Computed values

r2SCAN+rVV10 gives CsRbK2Pd2P4 (space group Amm2, no. 38) a B_0 of 29 GPa. r2SCAN+rVV10 gives InZrI3 (space group P-31m) a calculated density of 4.95 g/cm^3, a decomposition energy ΔE_d (compound minus competing phases) of 133 meV atom⁻¹ and an energy of cohesion of 3.36 eV atom⁻¹. r2SCAN meta-GGA predicts that Gd3Au5O12 (gadolinium gold oxide) (space group C2/c, no. 15) (remark: the magnetic order is undecided) has a largest local moment of 6.86 Bohr magnetons, a magnetisation μ_0M of 0.00 T and an E(lowest non-FM order) − E(FM) of -1 meV per magnetic atom. DFT (PBEsol) predicts that RbK4Li2Te2 (rubidium potassium lithium telluride) (space group Pnma, no. 62) (compare: mixture) has a PBEsol equilibrium volume of 43.04 A^3/atom and an E_form at the PBEsol level of -0.686 eV atom⁻¹. r2SCAN+U gives Ag4Co3IrO8 (silver cobalt iridium oxide) (space group R-3m, no. 166) an elastic shear modulus of 51 GPa and a modulus of elasticity of 141 GPa. r2SCAN+rVV10 predicts that Bi2Sn3Te6 (bismuth tin telluride) (space group C2/m, no. 12) has a formation energy of -0.25 eV atom⁻¹. r2SCAN, from the optical spectrum predicts that HfZrN2 (hafnium zirconium nitride) (space group P4/mmm, no. 123) (wavelength: 633, thickness: 10) has a free-carrier plasma frequency ω_p of 9.07 eV. DFT (PBEsol) gives Mo2Si5 (molybdenum silicide) (space group I4/mmm, no. 139) a mean atomic volume of 13.3 A^3/atom. r2SCAN meta-GGA predicts that BiZrO4 (space group P-1) has a mean atomic volume of 13.3 A^3/atom. HSE06 hybrid DFT gives MgB2S4 (space group Imma, no. 74) a calculated bandgap energy of 2.81 eV. r2SCAN+rVV10 gives Y4BiTe4 (yttrium bismuth telluride) (space group P-3m1, no. 164) a mean atomic volume of 32.6 A^3/atom. Measurements on Al2SiO5 (Pnma) find a band gap of 9.1 eV (single crystal, XPS valence edge plus core-level electron energy loss onset). HSE06 hybrid DFT predicts that sillimanite (Al2SiO5) (space group Pnma) has a calculated smallest valence-to-conduction band separation at the same k-point of 7.23 eV.